Calculations on 27R-SiC [R3m, #160] (uniaxial strain ∥ [1-100]: +1.5%) with Tersoff (force field) yield an average volume per atom of 10.5 Å³ per atom. Measurements on unstrained SiC (27-layer polytype, R3m) find a volume of 10.34 Å³/atom (diffraction).
Calculations on rock-salt CrN [Fm-3m] with DFT-PBE (remark: not the ground state) yield an average volume per atom of 8.9 Å³ per atom. When it is measured, the volume is 8.92 Å³/atom (diffraction).
Calculations on Ba<sub>2</sub>SrSn<sub>3</sub>O<sub>9</sub> [P4/mmm, #123] (-1.5% (001) biaxial strain) with DFT-PBEsol yield a perpendicular strain ε<sub>⊥</sub> along the (001) normal of 0.904 %.
Calculations on an atomically thin sheet of BiSbTe<sub>3</sub> with r²SCAN+D3(BJ) yield a mean in-plane stiffness (2D Young's modulus) of 59.48 N/m.
Calculations on Ga3PSb2 [C222] with DFT-PBEsol (remark: doubtful: it includes the strain energy of another functional's geometry) yield an E<sub>form</sub> of -0.16 eV/atom.
Calculations on NaMnZr<sub>2</sub>F<sub>11</sub> [C2/m, #12] with DFT (r2SCAN) yield a magnetic moment per atom of 0.33 μB/atom.
Calculations on Ga<sub>2</sub>AlAs<sub>3</sub> [Cm, #8] with MACE-MPA-0 (machine-learned potential) yield a B<sub>0</sub> of 71 GPa.
Calculations on SnGeO4 [P2/c] (-2.4% biaxial strain in the (100) plane) with DFT-PBEsol yield a total energy per atom referenced to zero strain of 12.31 meV atom⁻¹ and a mean in-plane stress (negative in compression) of -7.997 GPa.
With DFT-PBEsol, we obtain for GeSO<sub>3</sub> [P2<sub>1</sub>/m, #11] (remark: doubtful) a hole effective mass (harmonic mean over directions) of 1.580 m_e.
Calculations on CdMg<sub>3</sub>STe<sub>3</sub> [Pmm2, #25] with DFT-PBE yield a density of 3.947 g/cc, a nearest-neighbor distance averaged over all atoms of 2.663 Å, an a of 4.478 Å, a unit-cell edge length b of 9.004 Å, a lattice parameter c of 6.263 Å and an avg. NN distance at the Mg site (4 neighbors) of 2.714 Å.
With DFT-PBE, we obtain for Sc<sub>2</sub>Zr<sub>2</sub>Al<sub>3</sub> [P6/mmm, #191] a DOS within ~0.2 eV of E<sub>F</sub> of 0.802 states/eV per atom.
With DFT-PBEsol, we obtain for SrAg<sub>2</sub>Si<sub>2</sub> [I4/mmm, #139] (-1% (001) biaxial strain) (remark: without LO-TO splitting) a top zone-centre optical mode of 410 cm-1.
With DFT-PBE, we obtain for K2NiF4-type Ba<sub>2</sub>SnO<sub>4</sub> (+3% equibiaxial strain in (001), other strain components zero) a theoretical lowest direct band-gap energy E<sub>dir</sub> of 2.762 eV.
Calculations on LiHgSnSb<sub>2</sub> [P-4m2, #115] with WC yield an average volume per atom of 29.9 Å³ per atom.
Calculations on Ge<sub>2</sub>SeTe [P4/mmm, #123] with LAK yield an average volume per atom of 26.3 Å³ per atom.
Calculations on GeCo [Pm-3m] (spins alternating (001) planes) with DFT-PBE yield a density of 8.716 g/cc and a nearest-neighbor distance averaged over all atoms of 2.536 Å. Experiment gives GeCo (Ni3Sn4 type, C2/m) a density of 8.24 g/cm³ (pycnometric).
Calculations on Zr<sub>3</sub>Fe<sub>4</sub>Sb<sub>2</sub> [P-62m, #189] (pressure: 6 GPa) with DFT-PBEsol yield an average volume per atom of 15.7 Å³ per atom.
With DFT-PBEsol, we obtain for Mn<sub>3</sub>Fe<sub>9</sub>Co<sub>4</sub> [Pmmm, #47] (remark: doubtful: it includes the strain energy of another functional's geometry) an E<sub>form</sub> of 0.05 eV/atom.
With DFT-PBE, we obtain for LaCu2 [P6/mmm] (at 2 GPa) a volume change of -2.899 %.
With DFT-PBE, we obtain for NaLiS<sub>2</sub> [P3m1, #156] a hole effective mass (harmonic mean over directions) of 1.423 m_e.
Calculations on Sc<sub>3</sub>Ga<sub>2</sub>AlN<sub>6</sub> [Cm, #8] with DFT-PBE (remark: without LO-TO splitting) yield a top zone-centre optical mode of 723 cm-1.
With DFT-PBEsol, we obtain for alpha-cristobalite GeO2 [P41212] (+0.5% uniaxial strain along [110]) a theoretical lowest direct band-gap energy E<sub>dir</sub> of 3.377 eV. When unstrained GeO2 (rutile, P42/mnm) is measured, the band gap is 4.68 eV.
Calculations on SrZnNF [P4/nmm, #129] with SevenNet-0+D3(BJ) (machine-learned potential) yield a G<sub>Hill</sub> of 29.50 GPa, a VRH Young's modulus of 77.57 GPa, a C<sub>11</sub> of 126.1 GPa, a C<sub>12</sub> of 37.86 GPa, a C<sub>13</sub> of 40.53 GPa and a C<sub>33</sub> of 139.2 GPa.
With DFT-PBEsol, we obtain for Sc<sub>2</sub>O<sub>3</sub> [R3m, #160] a density of 3.775 g/cc, a nearest-neighbor distance averaged over all atoms of 2.044 Å, an a of 3.392 Å, a lattice parameter c of 18.26 Å and an average distance from the Sc site to its first coordination shell of 2.107 Å. In the lab, Sc2O3 (cubic, Ia-3) shows a density of 3.91 g/cm³ (single crystal).